{"compound": "scheelite-type scandium orthovanadate", "space_group": "I4_1/a, No. 88", "system": "under biaxial strain of +0.75% in the (001) plane", "method": "PBEsol", "remark": "without LO-TO splitting", "maximum zone-center phonon frequency (no LO-TO splitting) [cm⁻¹]": 815, "experimental value": "unstrained ScVO4 (I41/a): highest zone-centre phonon = 826.1 cm⁻¹ (powder, Raman)"}